[PBE+D3(BJ)] monoclinic indium monoselenide, at a pressure of 1.5 GPa (remark: without LO-TO splitting): top zone-centre optical mode = 217 1/cm [lab value: InSe (gamma (layered), R3m) at ambient pressure: highest zone-centre phonon 227 cm⁻¹ (Raman)]
[GGA-PBEsol] strontium hafnate (SrHfO3) [P4/mbm, tetragonal], ε_biax = -4.5% in the (110) plane, all other strains zero (remark: without LO-TO splitting): top zone-centre optical mode = 872 1/cm
[PBE+D3(BJ)] β-In2Se3 [R-3m] (remark: without LO-TO splitting): top zone-centre optical mode = 195 1/cm [lab value: In2Se3 (3-layer polytype, R3m): highest zone-centre phonon 250 cm⁻¹ (295 K, micro-Raman)]
[r²SCAN] half-Heusler yttrium platinum bismuthide (remark: without LO-TO splitting): top zone-centre optical mode = 162 1/cm
[PBE+D3] ordered Cd0.5Hg0.5Te [P-4m2, tetragonal], at a pressure of 4 GPa (remark: without LO-TO splitting): top zone-centre optical mode = 173 1/cm
[GGA-PBE] CsLuS2 [R-3m, rhombohedral] (remark: without LO-TO splitting): top zone-centre optical mode = 270 1/cm
[LCBOP (force field)] diamond (carbon), +1.2% biaxial strain parallel to (001) (remark: without LO-TO splitting): top zone-centre optical mode = 1167 1/cm [lab value: unstrained C (diamond, Fd-3m): highest zone-centre phonon 1332 cm⁻¹ (single crystal, T2g, Raman)]
[GGA-PBEsol] molybdenum ditelluride (MoTe2), two-dimensional (2D) nanosheet, uniaxial strain of -0.8% in the sheet plane, transverse to the shortest primitive vector (remark: without LO-TO splitting): top zone-centre optical mode = 296 1/cm
[GGA-PBE] Cu2ZnZrSe4 [I-42m, tetragonal] (remark: without LO-TO splitting): top zone-centre optical mode = 254 1/cm
[MACE-MPA-0+D3(BJ) (machine-learned potential)] Na2TaNbO6 [Pm, monoclinic] (remark: doubtful; without LO-TO splitting): top zone-centre optical mode = 902 1/cm
[MACE-MPA-0 (machine-learned potential)] LaYTi2O6 [P4/mmm, tetragonal] (remark: without LO-TO splitting): top zone-centre optical mode = 638 1/cm
[LDA] TiSiC2 [P3m1, trigonal] (remark: without LO-TO splitting): top zone-centre optical mode = 731 1/cm
[GFN1-xTB (tight binding)] ordered Sn0.25Si0.25Ge0.5 [P-4m2, tetragonal], [001] axis strained uniaxially by +2.4% (remark: without LO-TO splitting): top zone-centre optical mode = 325 1/cm
[LDA] rutile SnO2 [P42/mnm], -3% uniaxial strain along [001] (remark: without LO-TO splitting): top zone-centre optical mode = 755 1/cm [lab value: unstrained SnO2 (P42/mnm): highest zone-centre phonon 781 cm⁻¹ (Raman)]
[r²SCAN] GaI3O9 [P63, hexagonal] (remark: without LO-TO splitting): top zone-centre optical mode = 833 1/cm
[LDA] magnesium germanium nitride (MgGeN2) [P3m1, trigonal] (remark: without LO-TO splitting): top zone-centre optical mode = 821 1/cm